Simulation summary

## Ba3Al2ThO8 in Pc
DFT-r2SCAN results
volume per atom: 15.6 Å^3/atom

## CoGe in No. 189
DFT-PBEsol results
volume per atom: 13.4 Å^3/atom

## BaBe2S3 in No. 63
DFT-r2SCAN results
volume per atom: 20.1 Å^3/atom

## Al2SeO6 in No. 162
DFT-r2SCAN results
volume per atom: 8.5 Å^3/atom

## Te3Se3 in No. 146
r²SCAN+rVV10 results
volume per atom: 30.4 Å^3/atom

## SrSc2S4 in No. 62
r²SCAN+rVV10 results
volume per atom: 21.5 Å^3/atom
experiment: volume = 21.44 Å³/atom (diffraction)

## MoRe2B6 in No. 63
DFT-r2SCAN results
volume per atom: 9.2 Å^3/atom

## NaCa2Br5 in No. 63
DFT-HSE06 results
volume per atom: 36.3 Å^3/atom

## MgAg3Ga2 in No. 59
DFT-r2SCAN results
volume per atom: 17.1 Å^3/atom

## CHOF3 in No. 36
r²SCAN+rVV10 results
volume per atom: 10.4 Å^3/atom

## Mg3V2O8 in No. 64
DFT-HSE06 results
volume per atom: 11.0 Å^3/atom

## Mg4Cu4InSn3 in No. 215
DFT-r2SCAN results
volume per atom: 19.8 Å^3/atom

## Na2Li2Ni2Si17 in I41/amd, no spin
DFT-HSE06 results
volume per atom: 17.3 Å^3/atom

## NbOCl in No. 160
r²SCAN+rVV10 results
volume per atom: 15.0 Å^3/atom

## ZnSi2Te in No. 160
r²SCAN+rVV10 results
volume per atom: 23.7 Å^3/atom

## CsCdAuTe2 in Cccm
r²SCANh results
volume per atom: 37.4 Å^3/atom

## BaNi9P5 in P63/mmc
DFT-r2SCAN results
volume per atom: 13.0 Å^3/atom

## La2PdPtO5 in No. 10
DFT-r2SCAN results
volume per atom: 14.1 Å^3/atom

## Pb4La2O7 in No. 2
DFT-HSE06 results
volume per atom: 21.1 Å^3/atom
experiment: volume = 19.57 Å³/atom (293 K, diffraction)

## MnPtGa in F-43m
DFT-r2SCAN results
volume per atom: 17.7 Å^3/atom
experiment: MnPtGa (P63/mmc): volume = 15.08 Å³/atom (diffraction)

## CdGa4ON4 in No. 160, spin-paired calculation
DFT-r2SCAN results
volume per atom: 12.0 Å^3/atom

## YGeSiH4BrF2 in P2/m
DFT-r2SCAN results
volume per atom: 18.1 Å^3/atom

## BaSr3In5Ga3Ge15 in R3
r²SCAN+rVV10 results
volume per atom: 24.9 Å^3/atom

## La5InS4 in No. 87
DFT-PBEsol results
volume per atom: 26.2 Å^3/atom